We ran DFT (LDA) on the Hg4ZnTe5 (11-20) surface [No. 160] (film thickness 4.5 Å) and found that its electron affinity is 3.70 eV.

When Si6ON7 [No. 6] (long dopant–dopant distance) is calculated with DFT-PBEsol, the interaction energy of the pair (negative for attraction) is -1.260 eV.

When V_In^{0} in InCu3O2 [No. 166] (24 atoms/cell) is calculated with DFT-PBEsol, the density of states within about 0.4 eV of the Fermi level is 0.167 states/eV per atom.

When the Ge3SSeTe (010) surface [No. 8] (film thickness 8.0 Å) is calculated with rev-vdW-DF2, the calculated smallest direct gap is 0.991 eV.

We ran DFT-PBEsol on Br_S in cubic zinc sulphide (x_Br = 25%) and found that its lattice constant a is 5.542 Å, its mean distance from the doped site to its 4 nearest neighbours is 2.882 Å and its change in volume per atom is 10.78 %.

When the CuPt-ordered InGaSb2 (11-20) surface (film thickness 4.5 Å) is calculated with DFT (LDA) (remark: doubtful: it includes the strain energy of another functional's geometry), the surface energy is 0.47 J/m².

We ran PET-MAD-S 1.6 (machine-learned potential) on Zr4CN [No. 65] and found that its lowest optical phonon at the zone centre (negative if imaginary) is 30.22 cm⁻¹.

When the (001) surface of hexagonal La2O3 [P-3m1] (18.1 Å film) is calculated with DFT-PBEsol, the ionization potential is 5.53 eV.

When Ni2SbPS6 [No. 157] is calculated with rev-vdW-DF2 (remark: doubtful: the moment doesn't fit the electron count, so bands are partly filled on this k-mesh), the largest spin moment on one atom is 0.482 μB.

We ran DFT-r2SCAN on the MgZnO2 (010) surface [No. 26] (film thickness 16.8 Å) and found that its surface energy is 1.43 J/m².

We ran PET-OMat-S (machine-learned potential) on L12 Cu3Pd [No. 221] and found that its volume is 12.8 Å³ per atom. Measurements on it find a volume of 12.56 Å³/atom (diffraction).

When rutile tin dioxide is calculated with DFT-r2SCAN (remark: doubtful: it includes the strain energy of another functional's geometry), the formation energy is -1.95 eV per atom. As measured, it has a formation enthalpy of -138.8 kcal/mol (rutile).

We ran HSE06@PBE on a thin film exposing the (010) face of zirconium dioxide (roughly 8 Å in thickness, outermost Zr sites occupied by Sn) and found that its electron affinity is 3.92 eV.

When the monoclinic copper germanium sulfide (010) surface [No. 9] (film thickness 11.3 Å) is calculated with r²SCAN+D3(BJ)-ATM, the ionization potential is 5.14 eV.

We ran vdW-DF-C09 on a thin film exposing the (100) face of PdNi (~13 Å thick ({111} of the parent cubic lattice), outermost Pd replaced by Au) and found that its density of states within about 0.2 eV of the Fermi level is 1.468 states/eV per atom, its spin polarisation near the Fermi level is -75.38 % and its largest spin moment on one atom is 0.793 μB.

We ran DFT-PBE on GaAlP2 [No. 156] (remark: doubtful: it includes the strain energy of another functional's geometry) and found that its formation energy is -0.54 eV per atom.

When P_S (next to 3 Hf) in HfZrS4 [No. 164] (+1.5% biaxial strain in the (0001) plane, 1/16 doping) is calculated with PBE+D3(BJ), the substitution energy is 2.77 eV.

When Cl_Se (site 1 of 2) in MoSSe [No. 187] (on 1 of 12 sublattice sites) is calculated with PBE+D3(BJ), the lattice constant a is 3.207 Å, the lattice constant c is 24.76 Å, the mean distance from the doped site to its 3 nearest neighbours is 2.484 Å and the change in volume per atom is -0.537 %.

We ran DFT-PBEsol on SnSi5Ge3C3 [No. 6] and found that its formation energy is 0.27 eV per atom.

We ran DFT (LDA) on a neutral W vacancy (site 2 of 2) in W2MoN3 [Amm2] (30-atom cell, from the pure elements) (remark: doubtful: it includes the strain energy of another functional's geometry) and found that its formation energy is -1.34 eV.

We ran DFT-PBE on a thin film exposing the (100) face of aluminum antimonide (roughly 14 Å in thickness, outermost Sb sites occupied by P) (remark: doubtful) and found that its density of states within about 0.2 eV of the Fermi level is 0.548 states/eV per atom.

When WTiNbVO8 [No. 6] is calculated with DFT-PBEsol, the density is 6.463 g/cm³, the mean distance to the nearest neighbour is 1.935 Å, the lattice constant a is 4.734 Å, the lattice constant b is 2.884 Å, the lattice constant c is 9.477 Å and the β of the conventional cell is 90.48 °.

We ran DFT-r2SCAN on the B1 lanthanum antimonide (110) surface (film thickness 6.8 Å) and found that its work function is 3.55 eV.

We ran r²SCAN+rVV10 on the In3Al2As5 (11-20) surface [No. 160] (film thickness 6.3 Å) and found that its calculated smallest direct gap is 0.903 eV.